Calculated properties

[GGA-PBEsol] InAl3N2As2 [P3m1]: volume = 17.4 Å³ per atom
[GGA-PBEsol] NiAs-type AuSn: volume = 22.6 Å³ per atom [measured: volume = 22.35 Å³/atom (diffraction)]
[LDA] InGa3P2Sb2 [No. 115]: volume = 24.8 Å³ per atom
[HSE] L10 VPt, [001] axis strained uniaxially by -2%: volume = 13.7 Å³ per atom [measured: unstrained VPt (P4/mmm): volume = 14.08 Å³/atom (diffraction)]
[optPBE-vdW] AlBN2 [Pmc21], -2.4% biaxial strain in the (100) plane: volume = 7.9 Å³ per atom
[r²SCAN] Ga2AlP2As [Cm]: volume = 21.1 Å³ per atom
[SG4] Zr6Ta3Ir2Rh [No. 65], (100)-plane biaxial strain: +1.5%: volume = 18.8 Å³ per atom
[vdW-DF-cx] InAlN2 [I-42d], -1.5% uniaxial strain along [001]: volume = 12.9 Å³ per atom